Calculated properties

Compound, Space group, Theory, Volume [Å³/atom], expt.
orthorhombic NiMn3Sb3, "Pnma, orthorhombic", r2SCAN, 18.9, -
monoclinic BeCo47Si23B, "Pm, monoclinic", r2SCAN, 10.4, -
hexagonal Nb5Ge3B, "P63/mcm, hexagonal", r2SCAN, 15.4, -
orthorhombic PbO (plumbous oxide), "Cmcm, orthorhombic", r2SCAN, 23.1, "PbO (P4/nmm): volume 19.64 Å³/atom (2 K, diffraction)"
trigonal Al4Nb4Si2C9, "P-3m1, trigonal", PBEsol, 11.0, -
BaTi3N4, P4/nmm, r2SCAN, 13.0, -
monoclinic Ca9Ge2S8, "P21/m, monoclinic", r2SCAN, 23.3, -
trigonal BiKTeO6, "P312, trigonal", r2SCAN, 16.7, -